Formula, Symmetry, Method, Result, experiment
SrAgSn2, Cmcm, r2SCAN meta-GGA, DOS at the Fermi level (SOC included) 0.30 per eV per atom, -
YBe₂B₄O₈(BO₃), "Pna2₁, #33", r2SCAN meta-GGA, mean atomic volume 9.7 Å3/atom, "volume = 9.71 Å³/atom (293 K, diffraction)"
Ba₂PtAuN, "P4/mmm, #123", r2SCAN+rVV10, 2p-projected electron count per N site in the occupied bands 4.3; band center ε_2p − E_F of occupied N states -4.57 eV, -
Zr₂TiIn, "P4/mmm, #123", r2SCAN meta-GGA, d ln μ/d ln V of the magnetic moment μ 2.12; K 93.9 GPa, -
Sc₆Ru₅Pt, "Cmmm, #65", r2SCAN meta-GGA, average interband dielectric loss factor ε″ over the 800–2500 nm band 15, -
CaMg6In2, P4/mmm, r2SCAN meta-GGA, ρ × λ (worst axis) 23.2 ×10⁻¹⁶ Ω m², -
AcInIO₆, "P312, #149", r2SCAN meta-GGA, formation energy from the elements -1.67 eV atom⁻¹, -
SrCuAu11, C2/m, r2SCAN meta-GGA, mean atomic volume 18.8 Å3/atom, -
K3CrH7, Fmm2, r2SCAN meta-GGA, mean atomic volume 13.7 Å3/atom, -
Gd₃Pt, "Pnma, #62", r2SCAN meta-GGA, DOS at the Fermi level (SOC included) 0.89 per eV per atom, -
Ba₂Cu₂VF₁₂, "P1̄, #2", r2SCAN+U, spacing between the uppermost valence band and the next one of like spin 0.01 eV, -
Ag₁₂In₃Sn, "P4/mmm, #123", r2SCAN meta-GGA, formation energy from the elements -0.02 eV atom⁻¹, -
Mg₂WMoO₆, "P2₁/c, #14", r2SCAN+U, formation energy from the elements -2.41 eV atom⁻¹, -
Ti₃Mn₂In, "P4/mmm, #123", r2SCAN meta-GGA, ⟨q_Bader⟩(Ti) 1.11 e; ⟨q_Bader⟩(Mn) -1.28 e; ⟨q_Bader⟩(In) -0.79 e, -
Sr₂FeAmO₆, "Fm3̄m, #225", r2SCAN+U, highest O NQR frequency 1.00 MHz, -
Tl2Pt5S6, P21/c, r2SCAN meta-GGA, C46 1.7 GPa, -